First-principles data

r2SCAN with spin-orbit coupling gives BiB3O6 [C2] a spin splitting at the valence edge in r2SCAN of 46 meV, a Rashba coefficient of the valence edge in r2SCAN of 0.36 eV Å, a share of the valence edge's spins on one axis in r2SCAN of 100 %, an overall share of the valence edge's spins on one axis in r2SCAN of 100 % and a spin splitting at the conduction edge in r2SCAN of 99 meV.
r2SCAN+D4 predicts that P2TeSBr4 [P1] has a density of 3.29 g/cm³.
r2SCAN meta-GGA gives Mn2O(PO4) [C2/c] a net moment of 0.0 μB/atom.
HSE06 hybrid DFT gives orthorhombic K₂Cu₂GeS₄ [C222] a calculated least direct gap of 2.17 eV.
r2SCAN meta-GGA gives orthorhombic NbBe₄Al [Cmmm] an energy of formation of -0.2 eV/atom.
r2SCAN+rVV10 predicts that monoclinic Li₆Pr₂BC [C2/m] has a density of 2.63 g/cm³, an energy above competing phases of 19 meV/atom and a states at Fermi level of 0.44 per eV per atom.
r2SCAN meta-GGA gives La4NiPtSb4 [P21/m] a shear modulus of 35 GPa and a Young's modulus of 90 GPa.
r2SCAN meta-GGA gives A15 Nb₃Rh a net moment of 0.0 μB/atom.
r2SCAN meta-GGA gives Re4CoAl4 [I4mm] a net moment of 0.1 μB/atom.
r2SCAN meta-GGA gives rhombohedral Cs₂Ag₃ZrF₁₂ [R-3m] a density of 4.40 g/cm³ and a cohesive energy of 3.92 eV/atom.
DFT (PBE) predicts that U3N2Te2 [I4/mmm] has an energy of formation of -1.0 eV/atom.
r2SCAN meta-GGA gives monoclinic MnCoB₂ [P2₁/m] a largest atomic moment of 2.15 μB, a magnetisation of 0.00 T, a size of the spin polarisation at Fermi level of 0.0 % and a lead of parallel spins over the best other order of -10 meV per magnetic atom. As measured, Co0.5Mn0.5B (alloy, Pnma) has a saturation moment per atom of 0.4245 μB (VSM).
HSE06 hybrid DFT gives orthorhombic TlTaS₃ [Pnma] a calculated least direct gap of 1.67 eV. Measurements on it find an optical gap of 0.78 eV (at an unstated temperature).
r2SCAN meta-GGA gives BeGeN2 [Pca21] a density of 4.95 g/cm³ and a cohesive energy of 5.08 eV/atom.
r2SCAN+rVV10 gives cubic CsTlCl₃ [Fm-3m] a volume of 34 Å³/atom.
r2SCAN meta-GGA gives orthorhombic Al₄CO₄ [Cmc2₁] a density of 2.74 g/cm³, an energy above competing phases of -2 meV/atom and a cohesive energy of 6.22 eV/atom.
r2SCAN meta-GGA gives hexagonal WOsB₃ [P6₃mc] a bulk modulus of 334 GPa.
r2SCAN+U predicts that Pb2NiTeO6 [R-3] has a largest atomic moment of 1.72 μB, a magnetisation of 0.00 T and a lead of parallel spins over the best other order of -18 meV per magnetic atom.
DFT (PBE) gives Sc3Ga [Pm-3m] a volume of 21 Å³/atom.
DFT (PBE) gives ReB2-type MnB₂ [P6₃/mmc] (no spin) a bulk modulus of 284 GPa. In the lab, MnB2 (P6/mmm) shows a bulk modulus of 169.9 GPa (powder, X-ray diffraction in a diamond anvil cell).
r2SCAN+U linear response predicts that orthorhombic LiCr₂O₄ [Pmc2₁] (transition: Curie) has a mean-field Curie temperature by linear response of 627 K, a Curie-Weiss temperature by linear response of 624 K and a magnon bandwidth by linear response of 229 meV.
r2SCAN meta-GGA gives orthorhombic CuF₄ [Fdd2] an energy of formation of -1.2 eV/atom.
spin-polarised G₀W₀@HSE06 predicts that monoclinic Li₃Cu₂FeO₆ [C2/m] (start: HSE06) has a margin from the conduction edge up to the lowest empty d level by G0W0 from HSE06 of 0.00 eV.
r2SCAN meta-GGA predicts that hexagonal V₂FeBe₃ [P6₃/mmc] has a net moment of 0.0 μB/atom.